DFT results

NiWO4 (space group Cmmm), spins alternating (010) planes
functional: rev-vdW-DF2
volume: 10.6 Å³ per atom
expt.: NiWO4 (P2/c): volume = 10.65 Å³/atom (diffraction)

ordered GeS<sub>1.5</sub>Se<sub>0.5</sub> (space group No. 156)
functional: PBE+D3(BJ)
formation energy: -0.28 eV per atom

ordered Ga<sub>0.5</sub>Al<sub>0.5</sub>N (space group No. 156), +0.5% [1-100] uniaxial strain
functional: DFT (PBEsol)
volume: 10.9 Å³ per atom

nitratine (NaNO<sub>3</sub>) (space group No. 167), +1.5% equibiaxial strain in (0001)
functional: DFT (PBEsol)
energy relative to the unstrained cell: 0.796 meV/atom
mean in-plane stress, positive in tension: 0.925 GPa